{"formula": "CoCO3", "sg": "R-3c", "xc": "HSEsol", "site-resolved spin magnetic moment of Co [μ_B]": 2.63}
{"formula": "Heusler Ru2MnSi", "xc": "MS2", "ΔE_f [eV per atom]": -0.52}
{"formula": "Ti2InC MAX phase", "xc": "AM05", "remark": "the same as without the splitting, since it is a metal in AM05", "NAC-corrected ω_max at Γ [cm^-1]": 653}
{"formula": "C15 ZrZn2", "xc": "vdW-DF3-opt2", "volume per atom [Å^3/atom]": 16.4, "measured": "volume 16.86 Å³/atom (diffraction)"}
{"formula": "Be", "sg": "P6_3/mmc", "xc": "SCAN", "volume per atom [Å^3/atom]": 7.9, "measured": "volume 8.11 Å³/atom (diffraction)"}
{"formula": "C15 NbCo2", "xc": "r2SCAN", "ΔE_f [eV per atom]": -0.07, "measured": "formation enthalpy -0.198 eV/atom (298 K)"}
{"formula": "calcium aluminum oxide Ca12Al14O33", "sg": "I-4", "xc": "LAK", "lattice parameter along the a axis [angstrom]": 12.037, "unit cell dimension c [angstrom]": 11.935}
{"formula": "cubic Cs2KMnF6", "xc": "PBE+D3", "volume per atom [Å^3/atom]": 18.9}
{"formula": "Na2Ti2Sb2O", "sg": "I4/mmm", "xc": "r2SCANh", "lattice parameter along the a axis [angstrom]": 4.164, "unit cell dimension c [angstrom]": 16.519, "measured": "a = 4.144, c = 16.561 Å (anti-K2NiF4 type)"}
{"formula": "cubic Laves phase MgCu2", "xc": "PET-OMATPES (a learned potential that was trained on r2SCAN), at its own relaxed structure and not DFT's", "volume per atom [Å^3/atom]": 14.0, "measured": "volume 14.42 Å³/atom (diffraction)"}
{"formula": "red bronze KMo3O9", "sg": "C2/m", "xc": "r2SCANh", "site-resolved spin magnetic moment of Mo [μ_B]": 0.00}
{"formula": "C15 ScAl2", "sg": "Fd-3m", "xc": "vdW-DF-cx", "ΔE_f [eV per atom]": -0.50, "measured": "formation enthalpy -141.6 kJ/mol, or -0.4892 eV/atom (reaction calorimetry)"}